DFT-LDA gives ordered GaTe₀.₃₇₅Se₀.₆₂₅ (#8) (remark: doubtful: it includes the strain energy of another functional's geometry) a formation energy per atom of -0.45 eV/atom.
rev-vdW-DF2 predicts that a freestanding sheet of WSSe (#51) (1 monolayer) (remark: doubtful: it includes the strain energy of another functional's geometry) has a formation energy per atom of -0.70 eV/atom.
HSE predicts that Pt₂PdGe₄ (#166) (remark: doubtful: it includes the strain energy of another functional's geometry) has a formation energy per atom of -0.44 eV/atom.
r2SCAN+rVV10 predicts that Hf₅Ru₄Co (#123) has a formation energy per atom of -0.74 eV/atom.
MS-B86bl gives HfNiGa (#189) (remark: doubtful: it includes the strain energy of another functional's geometry) a formation energy per atom of -0.70 eV/atom.
r2SCAN+SOC predicts that HfPdCu (#123) (remark: doubtful: it includes the strain energy of another functional's geometry) has a formation energy per atom of -0.54 eV/atom.
SevenNet-0 (machine-learned potential) gives CaAu₂GaAl (#119) a formation energy per atom of -0.60 eV/atom.
vdW-DF-C09 gives a freestanding sheet of VMn₃Te₈ (#166) (1 monolayer) (remark: doubtful: it includes the strain energy of another functional's geometry) a formation energy per atom of -0.01 eV/atom.
Experimentally, Sr3P2O8 (R-3m) has a formation enthalpy of -987.3 kcal/mol (298 K). optB88-vdW gives alpha-Sr3P2O8 (R-3m) (remark: doubtful: it includes the strain energy of another functional's geometry) a formation energy per atom of -3.16 eV/atom.
HSE predicts that Zr2TiV3N8 (Cm) has a formation energy per atom of -1.28 eV/atom.
GGA-PBEsol predicts that BaThSb₂ (#166) has a formation energy per atom of -1.01 eV/atom.
GGA-PBEsol gives Hf₃Cr₂N₅ (#139) a formation energy per atom of -1.32 eV/atom.
MACE-MPA-0 (machine-learned potential) predicts that CrFePd₂Pt₄ (#123) has a formation energy per atom of -0.20 eV/atom.
optB88-vdW predicts that PdNb₂Se₆ (#12) (remark: doubtful: it includes the strain energy of another functional's geometry) has a formation energy per atom of -0.68 eV/atom.
PET-MAD-S 1.6 (machine-learned potential) gives Sc5Cu4Al (P4/mmm) a formation energy per atom of -0.34 eV/atom.
GGA-PBEsol gives CrIrCo₂ (#63) a formation energy per atom of -0.13 eV/atom.
In the lab, Ta3N5 (Cmcm) shows a formation enthalpy of -849.8 kJ/mol (powder, high-temperature oxide melt drop solution calorimetry). MACE-MPA-0 (machine-learned potential) gives Ta₃N₅ (#63) a formation energy per atom of -1.12 eV/atom.
MS-B86bl gives Fe5Al8 (I-43m) (remark: doubtful: it includes the strain energy of another functional's geometry) a formation energy per atom of -0.25 eV/atom.
r²SCAN gives SrCrMn₂F₈ (#65) (remark: not the ground state) a formation energy per atom of -3.12 eV/atom.
GGA-PBEsol predicts that TiCu₃O₄ (#8) has a formation energy per atom of -1.38 eV/atom.
r²SCAN gives BaAu₂Si (#141) a formation energy per atom of -0.56 eV/atom.
r²SCAN predicts that Pt₄Cu₃Sn (#139) has a formation energy per atom of -0.30 eV/atom.
PET-OMat-S (machine-learned potential) gives W₂Ga₂Al₇ (#12) a formation energy per atom of -0.06 eV/atom.
r2SCAN+SOC gives HfZrTi₂N₄ (#166) (remark: doubtful: it includes the strain energy of another functional's geometry) a formation energy per atom of -1.89 eV/atom.
MACE-MPA-0 (machine-learned potential) gives LaRhNiGa₂ (#129) a formation energy per atom of -0.72 eV/atom.
r²SCAN gives RbCu₂I₃ (#62) a formation energy per atom of -0.84 eV/atom.
r²SCAN predicts that Sc₂Ni₃Ge (#194) has a formation energy per atom of -0.67 eV/atom.
r²SCAN gives HfPtSi₂ (#31) a formation energy per atom of -0.63 eV/atom.
vdW-DF-cx predicts that Cu₃Ru₃Ir₂ (#164) (remark: doubtful: it includes the strain energy of another functional's geometry) has a formation energy per atom of 0.12 eV/atom.
GGA-PBEsol predicts that CoNiCu₄ (#166) has a formation energy per atom of 0.62 eV/atom.
GGA-PBEsol predicts that Hf₂Mn₃Fe (#194) has a formation energy per atom of -0.31 eV/atom.
AM05 predicts that Mg₃Zn₃S₄Se₂ (#8) (remark: doubtful: it includes the strain energy of another functional's geometry) has a formation energy per atom of -0.99 eV/atom.